Simulation summary

DFT (r2SCAN) gives MnFe2S4 [I-4] (start: r²SCAN) a band gap of the r2SCAN run from which G0W0 starts of 0.69 eV.

r2SCAN predicts that ZrNbCu$_{2}$GeSi [I4mm, tetragonal] has a density of 7.56 g/cm³, an energy above competing phases of 32 meV/atom, a cohesive energy of 5.30 eV/atom and a states at Fermi level of 0.30 per eV per atom.

derived from HSE06, and from the study of a defect (r2SCAN+rVV10, against HSE06's band edges, with one trapped carrier's self-interaction removed) gives Na at the Cd position in Cd$_{4}$PS$_{2}$Cl [I$\bar{4}$, tetragonal] a distance of the dopant's acceptor level from the nearer band edge of 0.81 eV.

HSE06 gives K$_{2}$Ba$_{10}$Si$_{4}$O$_{19}$ [P4/m, tetragonal] a calculated band gap of 3.19 eV.

r2SCAN gives Na$_{2}$Ca$_{3}$H$_{2}$(PO$_{4}$)$_{2}$ [P2$_{1}$/c, monoclinic] a net moment of 0.00 μB/atom.

DD-RSH-CAM with spin-orbit coupling predicts that LiLaMo$_{6}$Se$_{6}$S$_{2}$ [P1, triclinic] has a calculated band gap of 1.31 eV.

r2SCAN+rVV10 predicts that PtTlPb intermetallic [P4/nmm, tetragonal] has a volume of 24.6 Å³/atom.

r2SCAN+D4 gives orthorhombic GeS [Pnma, orthorhombic] a volume of 21.3 Å³/atom. When it is measured, the volume is 20.54 Å³/atom (diffraction).

r2SCAN gives the palladium iridium sulfide Pd$_{7}$IrS$_{8}$ [P$\bar{4}$, tetragonal] a density of 7.16 g/cm³, an energy above competing phases of 55 meV/atom and a cohesive energy of 4.12 eV/atom.

r2SCAN+rVV10 predicts that BeWO$_{4}$N$_{2}$ [P6$_{3}$mc, hexagonal] has an energy of formation of -1.89 eV/atom.

r2SCAN+D4 gives Sb$_{4}$Se$_{3}$ [R$\bar{3}$m, rhombohedral] a volume of 28.7 Å³/atom.

r2SCAN+rVV10 gives the (001) LiVO$_{2}$(OH)$_{2}$ surface [P2$_{1}$, monoclinic] a surface energy of 0.35 J/m2.

RPBE gives the lanthanum silver antimonide La$_{5}$Ag$_{2}$Sb [I4/mcm, tetragonal] (compare: mixture) a volume in RPBE of 32.40 Å³ per atom, a formation energy in RPBE of -0.434 eV per atom and a largest moment on an atom in RPBE of 0.00 μB.

r2SCAN+U+rVV10 predicts that the calcium nickel oxide Ca$_{2}$Ni$_{3}$O$_{8}$ [P4$_{3}$32, cubic] has a net moment of 0.00 μB/atom.

evGW0 from r2SCAN gives SnSiO$_{3}$ [R$\bar{3}$, rhombohedral] a least direct gap by evGW0 of 5.39 eV.

r2SCAN+DMFT at 600 K gives CoAl2O4 [Fd-3m] (double counting: following, kelvin: 600) a magnetic ions' share of the states at the poorer edge of the gap by DMFT, taken as 0 if there is no gap or a wide band sets it of 76 %.

HSE06 predicts that OsTeS [P2$_{1}$3, cubic] has a calculated least direct gap of 1.12 eV and a calculated band gap with spin-orbit coupling of 0.64 eV.

r2SCAN gives the (010) surface of potassium indium niobium oxide K$_{2}$InNbO$_{5}$ [Ima2, orthorhombic] a surface energy of 0.69 J/m2.

r2SCAN+U gives the manganese hafnium selenide MnHf$_{3}$Se$_{7}$ [P$\bar{3}$, trigonal] a net moment of 0.00 μB/atom.

r2SCAN predicts that OsSi$_{2}$P$_{4}$ [Cm, monoclinic] has a bulk modulus of 151 GPa.

r2SCAN+rVV10 gives the (0001) surface of NaAcTe2 [R-3m] an ionization energy of 4.15 eV.

r2SCAN predicts that the (010) surface of KNa10Al11O22 [Cm] has a surface energy of 1.13 J/m2.

r2SCANh gives the lanthanum arsenide LaAs [F$\bar{4}$3m, cubic] a volume of 39.3 Å³/atom. Measurements on LaAs (Fm-3m) find a volume of 29.09 Å³/atom (diffraction).

G0W0@r2SCAN, before the exciton gives CrSn$_{2}$O$_{4}$(PO$_{4}$)$_{2}$ [P$\bar{1}$, triclinic] a calculated band gap by G0W0, before the exciton of 5.06 eV.

DD-r2SCANH with spin-orbit coupling gives TlB3O5 [P212121] an excess of the least direct gap over the band gap by DD-r2SCANH of 0.20 eV.

r2SCAN+U gives the cerium copper oxide Ce$_{9}$Cu$_{2}$O$_{20}$ [I4$_{1}$/a, tetragonal] a density of 6.97 g/cm³ and an energy above competing phases of 40 meV/atom.

r2SCANh predicts that the zinc platinum tantalum oxide Zn$_{7}$PtTa$_{16}$O$_{48}$ [C2/m, monoclinic] has a density of 8.66 g/cm³ and an energy above competing phases of 30 meV/atom.

HSE06 predicts that TiGe$_{2}$O$_{6}$ [Pbcn, orthorhombic] has a net moment of 0.00 μB/atom.

HSE06 gives K3TlPt2Te4 [C2] a calculated band gap of 1.45 eV.

r2SCAN gives TiNbMo [I4mm] a net moment of 0.00 μB/atom.

HSE06+D3 predicts that P2O3 [P-1] has a calculated least direct gap of 1.82 eV, a density of 2.72 g/cm³ and an energy above competing phases of 53 meV/atom. Experimentally, P2O3 (P21/m) has a density of 2.135 g/cm³ (294 K, dilatometry).

r2SCAN predicts that the (201) surface of zirconium tantalum gallium carbide Zr$_{3}$Ta$_{2}$Ga$_{3}$C [Cmcm, orthorhombic] has a work function of 3.72 eV.